| Formula | Space group | Case | Theory | Result | measured |
|---|---|---|---|---|---|
| Mo₆PtAl | Pm-3 | - | GGA-PBE | lattice parameter a 4.984 Å | - |
| indium(III) nitride | - | - | GGA-PBEsol | lattice parameter a 3.537 Å; lattice constant c 5.714 Å; ρ_calc 6.911 g/cm3; mean NN distance 2.156 Å; minimum atomic pair distance r_min 2.156 Å | a = 3.54, c = 5.705 Å (hexagonal), density 6.88 g/cm³ (wurtzite, 300 K) |
| zinc(II) oxide | - | point defect N_O, site fraction 1/18 | GGA-PBE | lattice parameter a 3.274 Å; lattice constant c 5.309 Å; avg. dopant–NN distance (4 neighbors) 1.956 Å; volumetric strain based on volume per atom -0.025 % | - |
| Cs₃CuO | P6₃/mmc | - | GGA-PBEsol | lattice parameter a 7.764 Å; lattice constant c 6.975 Å | - |
| RhPd₂ | C2/m | - | GGA-PBE | lattice parameter a 14.28 Å; b lattice parameter 2.774 Å; lattice constant c 4.775 Å; ρ_calc 11.76 g/cm3; mean NN distance 2.709 Å; interaxial angle β in the conventional cell 109.4 ° | - |
| alpha-silicon nitride | P31c | point defect C_N (site 1 of 4), site fraction 1/16 | GGA-PBEsol | lattice parameter a 7.790 Å; lattice constant c 5.671 Å; avg. dopant–NN distance (3 neighbors) 1.819 Å; volumetric strain based on volume per atom 1.442 % | - |
| VCoSi | Pnma | - | GGA-PBEsol | lattice parameter a 5.891 Å; b lattice parameter 3.520 Å; lattice constant c 6.749 Å; ρ_calc 6.548 g/cm3; mean NN distance 2.309 Å; minimum atomic pair distance r_min 2.221 Å | a = 5.941 Å (powder, Guinier X-ray diffraction, on the paper's own axes) |
| AuCuIn₈ | C222 | - | GGA-PBE | lattice parameter a 6.456 Å; b lattice parameter 11.90 Å; lattice constant c 6.462 Å; ρ_calc 7.886 g/cm3; mean NN distance 2.792 Å; minimum atomic pair distance r_min 2.777 Å | - |
| LaRu₂Si₂ | I4/mmm | point defect Sb_Si, site fraction 1/10 | r²SCAN | lattice parameter a 4.254 Å; lattice constant c 10.10 Å; avg. dopant–NN distance (4 neighbors) 2.567 Å; volumetric strain based on volume per atom 2.359 % | - |
| skippenite (Bi2Se2Te) | R-3m | - | PBE+D3(BJ) | lattice parameter a 4.234 Å; lattice constant c 28.91 Å; ρ_calc 7.808 g/cm3; mean NN distance 2.949 Å; average layer-to-layer distance 9.638 Å | a = 4.183, c = 29.137 Å (tetradymite-type), density 7.94 g/cm³ (tetradymite structure, from X-ray cell) |
| FeCoNi | P3m1 | Zn substituting for Co, 11.1% Zn | GGA-PBEsol | lattice parameter a 2.466 Å; lattice constant c 6.102 Å; avg. dopant–NN distance (12 neighbors) 2.506 Å; volumetric strain based on volume per atom 1.006 % | - |
| InGaSb₂ | Cm | +2% biaxial epitaxial strain on (11-20), i.e. {110} referred to the cubic parent cell | GGA-PBEsol | lattice parameter a 7.889 Å; b lattice parameter 4.409 Å; lattice constant c 7.911 Å | - |